DFT results

Bi₂CuAgO₂Se₂ in P-4m2 by AM05 (remark: doubtful: it includes the strain energy of another functional's geometry) → formation energy -0.6 eV per atom
VTa₂HfO₈ in C222 by PBEsol → density of states within about 0.4 eV of the Fermi level 0.364 states/eV per atom, spin polarisation near the Fermi level 82.85 %, largest spin moment on one atom 2.181 μB
CAl₄Cl₆O in R3m, at 2 GPa by HSE06+D3 → change in volume -12.45 %
AuAlSiSe4 in I-4 by MACE-MPA-0 (machine-learned potential) → volume 25 Å³ per atom
TiAlAuSe₄ in I-4 by SCAN → electron effective mass 0.56 electron masses
Sn₂Co₂Cu in Pmma, +1.6% biaxial strain in the (100) plane, other dimensions held by optB88-vdW → density of states within about 0.2 eV of the Fermi level 0.700 states/eV per atom, spin polarisation near the Fermi level -18.78 %, largest spin moment on one atom 0.367 μB
AlNb₃ in P4/mmm by r2SCAN-L → density of states within about 0.2 eV of the Fermi level 0.678 states/eV per atom
Sc₅Ga₃N₇P in P3m1 by PBEsol → volume 14 Å³ per atom
Sr₂BaS₃ in C2/c by rev-vdW-DF2 → energy relative to the Immm order -0.503 meV/atom
InScO₃ in P6₃/mmc by GW (G0W0 from PBEsol) → theoretical smallest direct gap 3.627 eV
K₂O, sheet, on the lattice of Tl2O by WC → lowest optical phonon at the zone centre (negative if imaginary) 139.6 cm⁻¹
Cs2MgCdAg2S4 in C222 by SevenNet-0+D3(BJ) (machine-learned potential) → volume 27 Å³ per atom
Au₂GaLuBa₂Te₆ in C2/m by PET-OMat-S (machine-learned potential) (remark: without LO-TO splitting) → highest zone-center phonon 151 cm⁻¹
AuCoTi₆ in I4/mmm by SevenNet-l3i5 (machine-learned potential) (remark: doubtful: it relaxed to a cell whose proportions differ from the given one's by over 8%; without LO-TO splitting) → highest zone-center phonon 222 cm⁻¹
Ga₂RhO₆ in Pnnm by PET-OMat-S (machine-learned potential) (remark: without LO-TO splitting) → highest zone-center phonon 655 cm⁻¹
ordered Ba₃Mg₀.₅Hg₀.₅ in I4/mmm by HSE03 → elastic constant C33 16.08 GPa, elastic constant C44 8.50 GPa, Poisson's ratio (Hill average) 0.217, longitudinal speed of sound in a polycrystal 2.287 km/s, transverse speed of sound in a polycrystal 1.375 km/s, elastic Debye temperature 120.2 K
C₆H₈O₄ in P1, at 2 GPa by r2SCAN+D3(BJ) → lattice constant a 4.222 Å, lattice constant b 4.366 Å, lattice constant c 8.267 Å, density 1.712 g/cm³, mean distance to the nearest neighbour 1.093 Å, shortest distance from O to its first shell of neighbours 0.975 Å; vs lab value: C6H8O4 (P1): a = 4.558, b = 4.747, c = 8.15 Å (293 K, X-ray diffraction, on the paper's own axes)
Li2GaAlO4 in Pmn21 by rSCAN → volume 10 Å³ per atom
Pb₃MgSe₂Te₂ in Cmmm by PBEsol → formation energy -0.5 eV per atom
Co₄Ag in I4/m, on the lattice of RhCo4 by PBEsol → magnetic moment 1.3 μB per atom
Ta₅Sc in P-62m, at 1 GPa by HSE06 (remark: doubtful: it includes the strain energy of another functional's geometry) → enthalpy relative to the Cm structure 79.14 meV/atom
Fe₃Se in Cmcm by HSE06 → volume 15 Å³ per atom
Nb₃Bi₄LiO₁₄ in C2/c, +4.5% shear strain between [001] and [010] by PBEsol → electron effective mass 1.28 electron masses
NiVSi in P-62m by r2SCAN (remark: not the ground state) → density of states within about 0.2 eV of the Fermi level 0.469 states/eV per atom, spin polarisation near the Fermi level 10.47 %, shear modulus (Hill average) 121.7 GPa, Young's modulus (Hill average) 301.9 GPa, largest spin moment on one atom 1.294 μB, energy relative to the Pnma structure -2.15 meV/atom